Calculated properties

## pyrochlore gadolinium titanate
HSE06 results
largest atomic magnetic moment: 6.83 Bohr magnetons
saturation magnetization: 0.00 T
ferromagnetic stabilization energy relative to the lowest competing magnetic order: -2 meV per magnetic atom
measured: ordered moment 6.7 μB (for Gd, give or take 0.1, the largest, on the ordered three quarters of sites, at 0.03 K, by neutron diffraction, on a powder)

## AlAg3O4 (No. 218)
r²SCAN results
remark: the magnetic order is undecided
largest atomic magnetic moment: 0.30 Bohr magnetons
saturation magnetization: 0.23 T
unsigned degree of spin polarisation at EF: 78 %
ferromagnetic stabilization energy relative to the lowest competing magnetic order: 2 meV per magnetic atom

## IrAl5Cu6Te12 (No. 82)
r²SCAN+rVV10 results
largest atomic magnetic moment: 0.50 Bohr magnetons
saturation magnetization: 0.00 T
unsigned degree of spin polarisation at EF: 0.00 %
ferromagnetic stabilization energy relative to the lowest competing magnetic order: -19 meV per magnetic atom

## spinel manganese ferrite (No. 227)
r²SCAN+U results
largest atomic magnetic moment: 3.99 Bohr magnetons
saturation magnetization: 0.75 T
ferromagnetic stabilization energy relative to the lowest competing magnetic order: -170 meV per magnetic atom
measured: ordered moment 4.6 μB (spinel, for Mn, 4.2 K, tetrahedral A-site average, about 81% Mn, rest Fe, neutron diffraction), saturation magnetisation 0.52 T (spinel)

## Sr2FeWO6 (strontium iron tungstate) (No. 14)
r²SCAN results
largest atomic magnetic moment: 3.65 Bohr magnetons
saturation magnetization: 0.38 T
unsigned degree of spin polarisation at EF: 100 %
measured: ordered moment 3.86 μB (for Fe, 10 K, neutron powder diffraction)

## Mn2MgO3 (No. 164)
r²SCAN+U results
largest atomic magnetic moment: 4.24 Bohr magnetons
saturation magnetization: 0.00 T
ferromagnetic stabilization energy relative to the lowest competing magnetic order: -59 meV per magnetic atom

## FeY2SbO7 (No. 74)
r²SCAN+U results
largest atomic magnetic moment: 4.02 Bohr magnetons
saturation magnetization: 0.00 T
ferromagnetic stabilization energy relative to the lowest competing magnetic order: -59 meV per magnetic atom

## ThMnBi21Pb5Te20Se4S4 (No. 8)
r²SCAN+rVV10 results
remark: the magnetic order is undecided
largest atomic magnetic moment: 4.49 Bohr magnetons
saturation magnetization: 0.03 T
unsigned degree of spin polarisation at EF: 2 %
ferromagnetic stabilization energy relative to the lowest competing magnetic order: 0.0 meV per magnetic atom

## Na7EuBe8SiO4(AsO4)7 (P1)
r²SCAN results
remark: the magnetic order is undecided
largest atomic magnetic moment: 6.71 Bohr magnetons
saturation magnetization: 0.12 T
ferromagnetic stabilization energy relative to the lowest competing magnetic order: 0.0 meV per magnetic atom

## SnRuMn2 (No. 119)
r²SCAN results
largest atomic magnetic moment: 3.80 Bohr magnetons
saturation magnetization: 0.00 T
unsigned degree of spin polarisation at EF: 76 %
ferromagnetic stabilization energy relative to the lowest competing magnetic order: -162 meV per magnetic atom

## TcMo2PaIn17O36 (No. 1)
r²SCAN results
remark: the magnetic order is undecided
largest atomic magnetic moment: 1.66 Bohr magnetons
saturation magnetization: 0.05 T
ferromagnetic stabilization energy relative to the lowest competing magnetic order: 0.0 meV per magnetic atom

## FeSc (No. 221)
r²SCAN results
largest atomic magnetic moment: 2.68 Bohr magnetons
saturation magnetization: 0.51 T
unsigned degree of spin polarisation at EF: 64 %

## Ag2Zr5Sb (No. 140)
r²SCAN+rVV10 results
largest atomic magnetic moment: 0.52 Bohr magnetons
saturation magnetization: 0.00 T
unsigned degree of spin polarisation at EF: 0.00 %

## Ti4Cu3NaO12 (No. 2)
r²SCAN results
largest atomic magnetic moment: 0.63 Bohr magnetons
saturation magnetization: 0.00 T
ferromagnetic stabilization energy relative to the lowest competing magnetic order: -5 meV per magnetic atom

## WNbO4 (No. 60)
r²SCANh results
remark: the magnetic order is undecided
largest atomic magnetic moment: 0.53 Bohr magnetons
saturation magnetization: 0.00 T

## Pd27Rh3Y10 (No. 79)
r²SCAN results
remark: the magnetic order is undecided
largest atomic magnetic moment: 0.68 Bohr magnetons
saturation magnetization: 0.04 T
unsigned degree of spin polarisation at EF: 2 %
ferromagnetic stabilization energy relative to the lowest competing magnetic order: 0.0 meV per magnetic atom

## Mo11CoSr12O48 (No. 5)
r²SCAN+U results
largest atomic magnetic moment: 0.52 Bohr magnetons
saturation magnetization: 0.01 T

## Zn2Os (No. 194)
r²SCAN results
largest atomic magnetic moment: 0.68 Bohr magnetons
saturation magnetization: 0.21 T
unsigned degree of spin polarisation at EF: 5 %
ferromagnetic stabilization energy relative to the lowest competing magnetic order: 4 meV per magnetic atom

## Fe17V2O48P11 (No. 1)
r²SCAN+U results
largest atomic magnetic moment: 3.50 Bohr magnetons
saturation magnetization: 0.01 T
ferromagnetic stabilization energy relative to the lowest competing magnetic order: -13 meV per magnetic atom

## MnHfP (No. 62)
r²SCAN results
largest atomic magnetic moment: 2.35 Bohr magnetons
saturation magnetization: 0.56 T
unsigned degree of spin polarisation at EF: 48 %
ferromagnetic stabilization energy relative to the lowest competing magnetic order: 14 meV per magnetic atom
measured: saturation moment per atom 0.6667 μB (orthorhombic TiNiSi-type, 2 K, magnetometry)

## Gd2C (P-3m1)
r²SCAN results
largest atomic magnetic moment: 7.13 Bohr magnetons
saturation magnetization: 2.64 T
unsigned degree of spin polarisation at EF: 85 %
ferromagnetic stabilization energy relative to the lowest competing magnetic order: 36 meV per magnetic atom
measured: Gd2C (anti-CdCl2-type layered rhombohedral, R-3m): saturation moment per atom 5.2 μB (single crystal, 2 K, vibrating sample magnetometry)

## AlZnIrCo (No. 216)
r²SCAN results
largest atomic magnetic moment: 1.25 Bohr magnetons
saturation magnetization: 0.00 T
unsigned degree of spin polarisation at EF: 0.00 %
ferromagnetic stabilization energy relative to the lowest competing magnetic order: -133 meV per magnetic atom

## Ru2Co2Y2CaSrSi4 (No. 99)
r²SCAN results
remark: the magnetic order is undecided
largest atomic magnetic moment: 0.91 Bohr magnetons
saturation magnetization: 0.08 T
unsigned degree of spin polarisation at EF: 4 %
ferromagnetic stabilization energy relative to the lowest competing magnetic order: 0.0 meV per magnetic atom

## Pd9B (No. 162)
r²SCAN results
remark: the magnetic order is undecided
largest atomic magnetic moment: 0.17 Bohr magnetons
saturation magnetization: 0.06 T
unsigned degree of spin polarisation at EF: 23 %
ferromagnetic stabilization energy relative to the lowest competing magnetic order: 1 meV per magnetic atom